Simulation summary

formula & space group & case & experiment & method & volume [Å³/atom] \\
\hline
KCuF2 & R-3m, rhombohedral & - & - & mBEEF & 21.6 \\
Mg2Cd5STe6 & R3m & +1.2% biaxial strain in the (0001) plane & - & B3LYP+SOC & 35.3 \\
ordered Sc0.4Ga0.4Al0.2N & R3m, rhombohedral & - & - & PBEsol & 12.3 \\
Au2AgZn & P4/mmm, tetragonal & at 9 GPa & - & r²SCAN+SOC & 15.5 \\
BaY2O2 & I4/mmm, tetragonal & - & - & LDA & 26.9 \\
cubic GeTe & Fm-3m & - & volume 27.27 Å³/atom (diffraction) & r2SCAN & 26.7 \\
AlSiCN & P3m1, trigonal & -1.2% biaxial strain in the (0001) plane & - & vdW-DF-cx & 10.4 \\
ordered In0.5Ga0.25Al0.25N & P-42m, tetragonal & -3% biaxial strain in the (001) plane & - & r2SCAN & 12.7 \\